Calculated properties

According to DFT (LDA), orthorhombic germanium monosulfide in Pnma, No. 62 (+0.8% uniaxial strain along [001]) (remark: doubtful: it relaxed to a cell whose proportions differ from the given one's by over 8%) has a volume of 19.2 A^3/atom. In experiments on unstrained GeS (Pnma), the volume is 20.54 Å³/atom (diffraction).
According to DFT (PBEsol), Hf₃ZrSe₈ in P2/m, No. 10 has a volume of 24.3 A^3/atom.
According to optPBE-vdW, CoNiCu₄ in P4/mmm, No. 123 has a volume of 11.7 A^3/atom.
According to hybrid DFT (HSE06), Ca₄N₂ClI in R-3m, No. 166 has a volume of 20.9 A^3/atom.
At the PET-OMat-S (machine-learned potential) level, CuGaSeS in Cc, No. 9 shows a volume of 20.8 A^3/atom.
According to PET-OMat-S (machine-learned potential), In₂AlBSb₄ in Amm2, No. 38 has a volume of 29.9 A^3/atom.
At the DFT (r2SCAN) level, LaHO₂ in P2₁/m, No. 11 shows a volume of 13.4 A^3/atom.
According to HSE12s+SOC, Nb3Te in Pm-3n has a volume of 17.9 A^3/atom.